{"formula": "monoclinic HfSiC2", "sg": "Cm, no. 8", "xc": "DFT-PBE", "theoretical band gap [eV]": 0.00}
{"formula": "trigonal ScBN2", "sg": "P3m1, no. 156", "case": "at 5 GPa", "xc": "revPBE", "directionally averaged hole effective mass (harmonic mean) [m₀]": 0.899}
{"formula": "monoclinic MgLi4GeO4", "sg": "C2/m, no. 12", "xc": "DFT (r2SCAN)", "theoretical band gap [eV]": 0.71}
{"formula": "monoclinic Si3GeSn2", "sg": "Cm, no. 8", "xc": "MACE-MPA-0 (machine-learned potential)", "lowest q = 0 optical phonon frequency ν_opt (minus sign if imaginary) [cm^-1]": 50.04}
{"formula": "Li2Mn3VO8", "sg": "C2/m", "xc": "vdW-DF", "largest atomic spin magnetic moment [μB]": 3.334}
{"formula": "tetragonal Sn2PbBaO6", "sg": "P4/mmm, no. 123", "case": "-1.6% biaxial strain in the (001) plane", "xc": "DFT-PBE", "remark": "doubtful", "directionally averaged hole effective mass (harmonic mean) [m₀]": 1.443, "strain energy per atom [meV per atom]": 7.175}
{"formula": "tetragonal lead zirconate titanate 50/50", "sg": "P4/mmm, no. 123", "case": "at 9 GPa", "xc": "DFT (LDA)", "average volume per atom [Å³/atom]": 12.3}
{"formula": "monoclinic Al5Cu2Ni2Ir", "sg": "Cm, no. 8", "case": "-2% biaxial strain in the (001) plane", "xc": "PET-OMat-S (machine-learned potential)", "average volume per atom [Å³/atom]": 13.5}
{"formula": "rhombohedral ordered Ge0.9Si0.1", "sg": "R3m, no. 160", "xc": "GFN1-xTB (tight binding)", "average volume per atom [Å³/atom]": 24.1}
{"formula": "orthorhombic trilithium vanadate", "sg": "Pmn2_1, no. 31", "case": "-1.6% uniaxial strain along [010]", "xc": "SevenNet-0 (machine-learned potential)", "average volume per atom [Å³/atom]": 11.1, "observed": "unstrained Li3VO4 (Pmn21): volume = 10.65 Å³/atom (diffraction)"}
{"formula": "hexagonal GaB5N6", "sg": "P-62m, no. 189", "xc": "SCAN", "remark": "doubtful", "average electron effective mass [m₀]": 1.05}
{"formula": "hexagonal CoIr", "sg": "P6_3/mmc, no. 194", "case": "+3.6% biaxial strain in the (0001) plane", "xc": "DFT (LDA)", "remark": "not the ground state", "magnetic moment per atom [μB per atom]": 0.80}
{"formula": "orthorhombic AlB3N4", "sg": "Imm2, no. 44", "xc": "PBE+D4", "remark": "doubtful", "average electron effective mass [m₀]": 0.96}
{"formula": "PdNiIn3", "sg": "P3m1", "case": "-1.5% uniaxial strain along [0001]", "xc": "DFT-PBEsol", "remark": "doubtful", "strain energy per atom [meV per atom]": 2.513}
{"formula": "orthorhombic AlNi2As", "sg": "Pmn2_1, no. 31", "xc": "DFT-PBE", "average volume per atom [Å³/atom]": 13.6}
{"formula": "monoclinic sodium ferrite", "sg": "C2/m, no. 12", "case": "+1% biaxial strain in the (100) plane", "xc": "WC+U", "magnetic moment per atom [μB per atom]": 0.00, "observed": "unstrained NaFeO2 (R-3m): saturation moment per atom = 1.25 μB (in a saturating field, pulsed-field magnetization to 25 T)"}